Compound  Symmetry  Case  Functional  Remark  Result  measured
GaAlN2  -  (110) film, about 10 Å thick ({100} on the underlying cubic axes), with Y for the outermost Al  DFT-PBEsol  -  VBM depth below vacuum 4.7 eV  -
ZrTaSnS6  -  sheet  DFT-PBEsol  -  calculated bandgap energy 0.0 eV  -
(010) FeSb2 surface  Pnnm  film thickness 6.5 Å  DFT-PBE  -  average DOS within approximately ±0.2 eV of the Fermi level 0.978 states/eV per atom; spin polarization near the Fermi level -49.37 %; largest local magnetic moment (spin contribution) 1.722 Bohr magnetons  -
Al5Ga3Te4Se4  -  neutral Ga-on-Se antisite (site 1 of 3) in a sheet, 32-atom cell, from the pure elements  DFT-PBEsol  -  formation energy E_f 3.2 eV  -
NbIrSi  Pnma  (100) surface, 12.8 Å film  PW91  -  average DOS within approximately ±0.2 eV of the Fermi level 0.442 states/eV per atom  -
AlTa3C2 MAX phase  -  iron atom occupying an aluminum lattice site, 16.7% Fe doping  DFT-PBE  -  cell parameter a 3.108 angstrom; cell parameter along the c axis 19.19 angstrom; mean distance between the dopant and its 12 nearest neighbours 2.977 angstrom; relative change in volume per atom -0.074 %  -
(11-20) ordered PbSe0.5Te0.5 surface  R-3m  film thickness 8.8 Å  HSE03  -  calculated bandgap energy 1.2 eV  bulk PbSe0.5Te0.5 (alloy, Fm-3m): band gap 0.3 eV (300 K, optical gap)
bcc Sn  -  -  PET-MAD-S 1.6 (machine-learned potential)  -  cell volume per atom 27 Å³ per atom  Sn (I41/amd): volume 27.05 Å³/atom (diffraction)
PtSnS4  P2/m  -  rev-vdW-DF2  -  lowest zone-center optical phonon frequency (negative if imaginary) 100.9 cm-1  -
(100) Pd2LaSb2 surface  P4/nmm  film thickness 7.0 Å  AM05  -  WF 3.9 eV  -
MgSnN2  R3m  (11-20) surface, 10.1 Å film  hybrid DFT (HSE06)  -  calculated minimum direct band gap 1.192 eV  bulk MgSnN2 (alloy, Fm-3m): band gap 2.3 eV
(101) tetragonal GeO2 surface  -  film thickness 9.7 Å  DFT-PBE  doubtful: it includes the strain energy of another functional's geometry  γ_surf 1.4 J/m^2  -
(010) Ge5Si surface  Imm2  H-capped slab of thickness 12.1 Å  DFT-PBE  -  surface energy referenced to the bulk and molecular H2 0.355 J/m^2  -
(010) CaSb2 surface  P21/m  film thickness 8.6 Å  DFT-PBE  -  average DOS within approximately ±0.2 eV of the Fermi level 0.488 states/eV per atom  -
Al2CoCu  P4/mmm  (110) surface, 8.0 Å film  DFT-PBE  -  average DOS within approximately ±0.2 eV of the Fermi level 0.554 states/eV per atom  -
(110) β-HgS surface  F-43m  film thickness 10.4 Å  DFT (r2SCAN)  -  γ_surf 0.2 J/m^2  -
SiO2  -  slab model of the (10-10) surface, t ≈ 7 Å, outermost O atoms replaced with Se  DFT-PBE  -  VBM depth below vacuum 6.1 eV  -
(010) FeMgF4 surface  Cmmm  film thickness 10.2 Å  WC  -  largest local magnetic moment (spin contribution) 3.583 Bohr magnetons  -
Ga5AlIn2O12  P1  -  DFT-PBE  -  formation energy per atom -1.9 eV per atom  -
tetragonal Nb5Ge3  -  bismuth atom occupying a germanium lattice site (9-fold site), 16.7% Bi doping  DFT (r2SCAN)  -  average DOS within approximately ±0.4 eV of the Fermi level 0.474 states/eV per atom  -
ordered Ge1.5Sn1.5P4  P-6  -  DFT-PBE  -  volumetric mass density 3.599 g/cc; average nearest-neighbor distance 2.395 angstrom; cell parameter a 10.69 angstrom; cell parameter along the c axis 3.833 angstrom; mean P–neighbor distance (3 nearest neighbors) 2.453 angstrom  -
TaSi2  I4/mmm  (001) surface, 12.3 Å film  DFT-PBEsol  -  DOS at E_F 0.343 states/eV per atom  -
(100) Co2Si-type Ni2Ge surface  -  film thickness 5.2 Å  MACE-MPA-0 (machine-learned potential)  -  γ_surf 1.3 J/m^2  -
GeBi2S2Te2  R3m  2D form, 1-layer slab  r2SCAN+rVV10  doubtful  electron affinity 4.9 eV  -